Computed values

TiGeO4 in Cmmm / PBE (remark: without LO-TO splitting) / top zone-centre optical mode: 772 cm-1
Mg3Sb2P4 in P-43m / MACE-MPA-0 (machine-learned potential) (remark: without LO-TO splitting) / top zone-centre optical mode: 253 cm-1
Au2TiMoO6 in P4/mmm / CHGNet 0.3.0 (machine-learned potential) (remark: without LO-TO splitting) / top zone-centre optical mode: 615 cm-1
PtCo2NiSi4 in Pm / PET-OMat-S (machine-learned potential) (remark: without LO-TO splitting) / top zone-centre optical mode: 438 cm-1
C, sheet, in-plane εxx = εyy = +3.2% / PBEsol (remark: without LO-TO splitting) / top zone-centre optical mode: 1401 cm-1
RbSn2AsBr2 in P-6m2 / SevenNet-l3i5 (machine-learned potential) (remark: without LO-TO splitting) / top zone-centre optical mode: 131 cm-1
2H-SiC, (0001) in-plane biaxial strain of +1.5%, no out-of-plane cell relaxation / PET-OMat-S (machine-learned potential) (remark: without LO-TO splitting) / top zone-centre optical mode: 790 cm-1; vs experimental value: unstrained SiC (3-layer polytype, F-43m): highest zone-centre phonon 795 cm⁻¹ (Raman)
cubic perovskite BaZrO3, (110) in-plane biaxial strain of +2.4%, no out-of-plane cell relaxation / PBE (remark: without LO-TO splitting) / top zone-centre optical mode: 438 cm-1; vs experimental value: unstrained BaZrO3 (cubic perovskite, Pm-3m): highest zone-centre phonon 516 cm⁻¹ (single crystal, infrared reflectivity with Kramers-Kronig analysis)
3C-GaP, +2% biaxial strain parallel to (110) / GFN1-xTB (tight binding) (remark: without LO-TO splitting) / top zone-centre optical mode: 295 cm-1; vs experimental value: unstrained GaP (zinc blende, F-43m): highest zone-centre phonon 367.3 cm⁻¹ (300 K, Raman scattering)
Pb4SnS3Se2 in I4mm / PET-OMat-S (machine-learned potential) (remark: without LO-TO splitting) / top zone-centre optical mode: 200 cm-1
Ba3NAs in Pm-3m, under uniaxial strain of +1% in the [111] direction, other dimensions fixed / PET-OMat-S (machine-learned potential) (remark: without LO-TO splitting) / top zone-centre optical mode: 116 cm-1
Zr5C2O3 in R-3m / MACE-MPA-0 (machine-learned potential) (remark: without LO-TO splitting) / top zone-centre optical mode: 553 cm-1
beta′-AgZn in Pm-3m / PET-OMat-S (machine-learned potential) (remark: without LO-TO splitting) / top zone-centre optical mode: 144 cm-1
WMoO6 in P4mm, at 6 GPa / PET-MAD-S 1.6 (machine-learned potential) (remark: without LO-TO splitting) / top zone-centre optical mode: 1033 cm-1
InGa2Al3Sb6 in P31m / PBE (remark: without LO-TO splitting) / top zone-centre optical mode: 301 cm-1
K2LiOs2O6 in R-3 / SevenNet-l3i5 (machine-learned potential) (remark: without LO-TO splitting) / top zone-centre optical mode: 536 cm-1